Calculated properties

When CTi2 (space group P-3m1) is calculated with r2SCAN, the formation energy is -0.75 eV/atom. When Ti4CuHg3 (space group I4/mmm) is calculated with r2SCAN, the volume is 17.5 Å³/atom. When Cd2MgSSeTe (space group Cm) is calculated with PBEsol, the shear modulus (Hill average) is 15.03 GPa, the Young's modulus (Hill average) is 40.90 GPa, the Poisson's ratio (Hill average) is 0.360, the longitudinal speed of sound in a polycrystal is 3.794 km/s and the transverse speed of sound in a polycrystal is 1.772 km/s. When Al3Ga2Hf (space group P-4m2) is calculated with LDA, the volume is 17.2 Å³/atom. We ran HSE06+D3 on Al2TeS4 (space group C2/m) and found that its lowest optical phonon at the zone centre (negative if imaginary) is -33.94 cm⁻¹. When VTaNbC3 (space group P-3m1) (on the lattice of TiTaNbC3) is calculated with PBEsol, the calculated band gap is 0.00 eV. We ran PET-OMAD-S (machine-learned potential) on ordered In2.5Ga0.5S4 (space group I-4) (-1% uniaxial strain along [110]) (remark: without LO-TO splitting) and found that its highest zone-center phonon is 325 cm-1. Experiment gives unstrained Ag2CdS4Si (Pmn21) a band gap of 2.56 eV (powder, diffuse reflectance). When Ag2CdS4Si (space group Pmn21) (+2.4% biaxial strain in the (010) plane, other dimensions held) is calculated with HSE06, the calculated smallest direct gap is 2.119 eV. When Al2InTe3 (space group C2/m) is calculated with HSE06+D3(BJ), the formation energy is -0.38 eV/atom. We ran PET-MAD-S 1.6 (machine-learned potential) on Nb2Si2W (space group P4/mbm) (remark: without LO-TO splitting) and found that its highest zone-center phonon is 431 cm-1. We ran vdW-DF-cx on wolframite-type scandium tantalate (-3% uniaxial strain along [010]) and found that its energy relative to the unstrained cell is 4.955 meV/atom and its uniaxial stress, positive in tension is -4.598 GPa. When LuFClI (space group R3m) is calculated with SG4 (remark: doubtful: it includes the strain energy of another functional's geometry), the formation energy is -2.47 eV/atom. We ran HSE06 on AuCs5O2S (space group P4/mmm) and found that its density is 4.617 g/cm³, its mean distance to the nearest neighbour is 2.721 Å, its lattice constant a is 5.867 Å, its lattice constant c is 9.671 Å and its mean distance from the S site to its 12 nearest neighbours is 3.927 Å. We ran HSE06 on Ge3Y (space group Pm-3m) and found that its lowest optical phonon at the zone centre (negative if imaginary) is -27.58 cm⁻¹. When Ba3S6Ti2 (space group I4/mmm) is calculated with optB88-vdW, the magnetic moment is 0.07 μB/atom. We ran evGW@r2SCAN on O6Sb2SnSr (space group R3) (+4.5% uniaxial strain along [0001]) and found that its calculated smallest direct gap is 5.503 eV. When PtV (space group P4/mmm) is calculated with LDA (VWN), the density of states within about 0.2 eV of the Fermi level is 0.718 states/eV per atom and the mean Fermi velocity is 4.479 10⁵ m/s. We ran PET-OMAD-S (machine-learned potential) on Ba2PdSr3 (space group Immm) (-1.6% biaxial strain in the (001) plane) and found that its lowest optical phonon at the zone centre (negative if imaginary) is 28.61 cm⁻¹. When unstrained GeO2 (P42/mnm) is measured, the volume is 9.23 Å³/atom (diffraction). We ran LAK on alpha-PbO2-type germania (+1.5% biaxial strain in the (001) plane) and found that its volume is 9.5 Å³/atom. When CGe3PbSi3 (space group R3m) is calculated with PBEsol, the formation energy is 0.31 eV/atom. When SrPtH4 (space group Immm) is calculated with r2SCAN, the lattice constant a is 4.238 Å, the lattice constant b is 4.932 Å, the lattice constant c is 7.075 Å, the density is 6.439 g/cm³, the mean distance to the nearest neighbour is 1.810 Å and the mean distance from Pt to its 4 nearest neighbours is 1.637 Å. When CoAl3 (space group P4/mmm) is calculated with PBEsol, the volume is 13.9 Å³/atom. We ran SevenNet-0 (machine-learned potential) on MoP4TaW2 (space group C2) and found that its shear modulus (Hill average) is 61.93 GPa, its Young's modulus (Hill average) is 169.6 GPa, its Poisson's ratio (Hill average) is 0.369, its longitudinal speed of sound in a polycrystal is 5.282 km/s, its transverse speed of sound in a polycrystal is 2.403 km/s and its elastic Debye temperature is 327.9 K. We ran HSE06 on β-rubidium silanide and found that its lattice constant a is 4.979 Å, its density is 2.060 g/cm³, its mean distance to the nearest neighbour is 1.826 Å, its β of the conventional cell is 109.5 ° and its mean distance from Si to its 3 nearest neighbours is 1.540 Å.